DFT results

| compound | space group | system | functional | V/N [A^3/atom] | measured |
|---|---|---|---|---|---|
| AgCaTeCl | R-3m | - | rev-vdW-DF2 | 26.3 | - |
| ceria (CeO2) | Fm-3m | - | HSEsol | 12.8 | volume = 13.19 Å³/atom (295 K, diffraction) |
| VTiB2 | Amm2 | - | r2SCAN | 9.8 | - |
| Pt3Mo2 | P3m1 | pressure: 12 GPa | EAM (force field) | 14.7 | - |
| CrMo3N4 | R-3m | - | r2SCAN | 9.8 | - |
| Ti4O5 | I4/m | +2% uniaxial strain along [001] | HSE06 | 10.0 | - |
| ordered In0.25Ga0.75Ni | R-3m | - | r2SCAN | 12.9 | - |
| TiZrSSe3 | Pm | under uniaxial strain of +0.5% in the [001] direction | rev-vdW-DF2 | 22.7 | - |
| SnCs2Br4I2 | I4/mmm | - | BLYP | 47.3 | - |
| L10 NiFe | P4/mmm | pressure: 8 GPa | PBEsol | 10.4 | NiFe (P4/mmm) at ambient pressure: volume = 11.49 Å³/atom (diffraction) |
| Ag5Pd4 | C2/m | biaxial ε∥ = +0.75%, (001) plane | PBEsol | 15.7 | - |
| AlAgS2 | P4_2/m | - | HSE06 | 30.5 | AlAgS2 (P3m1): volume = 18.14 Å³/atom (diffraction) |
| AuNiNb6 | Pm-3 | - | SG4 | 16.6 | - |
| Ba2SiO4 | P2_1/m | - | r2SCAN | 17.7 | Ba2SiO4 (Pnma): volume = 15.84 Å³/atom (diffraction) |
| Mg4KPAs2 | P4/mmm | pressure: 1 GPa | PET-OMAD-S (machine-learned potential) | 23.3 | - |
| Ga4Ag3PdBa2 | P-4m2 | - | r2SCAN | 23.0 | - |
| CdLiRb2F6 | Fm-3m | biaxial ε∥ = +0.5%, (001) plane | r2SCAN | 14.9 | - |
| Ga2Sr3O6 | R-3c | - | MACE-MPA-0 (machine-learned potential) | 16.0 | - |
| LaHfSbO6 | P312 | +1% biaxial strain in the (11-20) plane | MS1 | 14.6 | - |
| Sn2Sb2Te3S2 | Cm | biaxial ε∥ = -1.5%, (100) plane | PET-MAD-S 1.6 (machine-learned potential) | 31.2 | - |
| Sn2TiO4 | P42/mbc | - | r2SCAN | 15.5 | - |
| ordered Cs0.5Na2.5As | Immm | - | PBEsol | 32.3 | - |
| SnMg3Si2O8 | C2/m | biaxial ε∥ = +2%, (100) plane | PBEsol | 12.1 | - |
| CoLaSb | I4_1md | - | r2SCAN | 23.7 | - |